[HSE06 hybrid DFT] delafossite ScCuO2 (space group R-3m), Si_O defect, 1 in 14: calculated widest gap near the Fermi level = 1.419 eV, calculated gap between filled and empty levels = 0.695 eV [experiment: undoped ScCuO2 (3-layer polytype, R-3m): optical gap = 3.88 eV (powder, UV-vis absorption spectra)]
[DFT-LDA] CdI2-type hafnium disulfide, Ru_Hf defect, 1 in 9: calculated widest gap near the Fermi level = 0.840 eV, calculated gap between filled and empty levels = 0.000 eV [experiment: undoped HfS2 (1T octahedral layered, P-3m1): band gap = 1.96 eV]
[DD-r2SCANH] scheelite SrWO4 (space group I41/a): calculated widest gap near the Fermi level = 7.596 eV, calculated gap between filled and empty levels = 7.596 eV
[HSE06 hybrid DFT] HgZn4Se2Te3 (space group Cm), neutral Se vacancy (next to 1 Hg and 3 Zn), 30-atom cell (remark: doubtful: the k-mesh, or the interpolation on it, may be too coarse): calculated widest gap near the Fermi level = 0.305 eV, calculated gap between filled and empty levels = 0.305 eV
[WC] sodium tin gallium fluoride NaSnGaF6 (space group P312), neutral F_i defect, 27-atom cell: calculated widest gap near the Fermi level = 2.516 eV, calculated gap between filled and empty levels = 0.425 eV
[DFT (PBEsol)] GaAl3Sb4 (space group Amm2), Se substituting for Sb (next to 4 Al), 1 in 16: calculated widest gap near the Fermi level = 0.559 eV, calculated gap between filled and empty levels = 0.000 eV
[r2SCAN meta-GGA] baddeleyite-type hafnium oxide, Cd_Hf defect, 25% Cd: calculated widest gap near the Fermi level = 3.691 eV, calculated gap between filled and empty levels = 0.000 eV [experiment: undoped HfO2 (monoclinic, P21/c): band gap = 5.8 eV]
[vdW-DF-C09] ordered In0.4Ga0.6As (space group Cm), neutral Ga_i defect, 30-atom cell: calculated widest gap near the Fermi level = 0.322 eV, calculated gap between filled and empty levels = 0.000 eV [experiment: In0.4Ga0.6As (alloy, F-43m): band gap = 0.9 eV (polycrystal, direct, n-type, extrapolated to 0 K, optical absorption)]
[DD-r2SCANH] BaZrAs2O8 (space group P-3), Sb_As defect, 1 in 6: calculated widest gap near the Fermi level = 7.022 eV, calculated gap between filled and empty levels = 7.022 eV
[r2SCAN+rVV10] magnesium lead tin selenide MgPbSnSe3 (space group P3m1), neutral V_Se defect (next to 3 Pb and 3 Sn), 54-atom cell: calculated widest gap near the Fermi level = 0.685 eV, calculated gap between filled and empty levels = 0.685 eV
[B1WC] In3Ga5Se5S3 (space group P3m1), neutral V_Se defect (site 1 of 5), 64-atom cell: calculated widest gap near the Fermi level = 0.838 eV, calculated gap between filled and empty levels = 0.838 eV
[DD-r2SCANH] francium gold bromide Fr4AuBr3 (space group Cmmm), neutral V_Au defect, 32-atom cell: calculated widest gap near the Fermi level = 3.170 eV, calculated gap between filled and empty levels = 1.715 eV, net spin moment of the cell = 1 μB, largest spin moment on one atom = 0.022 μB